First-principles data

Calculations on NaInO2 (R-3m) (+1.6% biaxial strain in the (0001) plane) with revPBE+D3 yield an energy relative to the unstrained structure of 4.619 meV atom⁻¹ and a half-trace of the in-plane stress tensor (compression negative) of 3.447 GPa. Calculations on Sn₃PtS₆Se₂ (Cm, No. 8) (under an applied pressure of 2 GPa) with r²SCAN+D3(BJ) yield a calculated VBM–CBM gap of 0.94 eV. Calculations on In₂GaAlO₄ (P-3m1, No. 164) with DFT (PBEsol) yield a V/N of 12.2 Å^3/atom. With DFT (PBE), we obtain for YCr₆Ge₅Si (Cmcm, No. 63) a formation enthalpy of -0.23 eV per atom. Experimentally, unstrained CuRh2O4 (tetragonally distorted spinel, I41/amd) has an ordered moment of 0.56 μB (powder, for Cu, 4 K, neutron scattering). With revPBE, we obtain for cubic spinel CuRh₂O₄ (+1% (001) biaxial strain, out-of-plane dimension fixed) a largest on-site spin moment of 0.000 Bohr magnetons. With r²SCAN+D3(BJ), we obtain for MoWSe₄ (P-3m1, No. 164) a V/N of 20.5 Å^3/atom. Calculations on ZrRuN₂ (R-3m, No. 166) (uniaxial [11-20] strain of +3%, laterally clamped) with HSE06@PBE yield a calculated VBM–CBM gap of 1.63 eV. With PET-OMat-S (machine-learned potential), we obtain for Cr₄AlGeC₂ (P-6m2, No. 187) a lowest optical-branch frequency at the BZ center (negative for an imaginary mode) of 87.15 cm^-1. Calculations on titanium monoboride (Pnma, No. 62) (+0.8% (001) biaxial strain) with AM05 yield a near-Fermi-level density of states (DOS, window half-width ≈ 0.2 eV) of 0.502 states/eV per atom. Calculations on Ti2SiGe (C2/m) (+2% biaxial strain in the (001) plane) with DFT (PBEsol) yield a V/N of 15.2 Å^3/atom. Calculations on gallium antimonate (P3₁21, No. 152) with DFT (PBE) yield a V/N of 16.5 Å^3/atom. Experiment gives PdSe2O5 (C2/c) a volume of 14.49 Å³/atom (193 K, diffraction). With DFT-LDA, we obtain for PdSe₂O₅ (C2/c, No. 15) a V/N of 12.9 Å^3/atom. With DFT (PBEsol), we obtain for YScGa₄N₆ (Cm, No. 8) (+1.6% (100) biaxial strain) a V/N of 12.9 Å^3/atom. Calculations on SnSi₉ (Imm2, No. 44) with mBJ yield a hole effective mass (harmonic mean over directions) of 0.315 m0. Experimentally, MnO (R-3m) has an ordered moment of 4.7 μB (NaCl type, rhombohedrally distorted, for Mn). Calculations on manganous oxide (R-3m, No. 166) with SCAN yield a hole effective mass (harmonic mean over directions) of 0.810 m0 and a largest on-site spin moment of 4.434 Bohr magnetons. With GFN1-xTB (tight binding), we obtain for ZrMo₃S₈ (Pmm2, No. 25) (-1.2% (010) biaxial strain) (remark: doubtful: it relaxed to a cell whose proportions differ from the given one's by over 8%) a V/N of 18.3 Å^3/atom.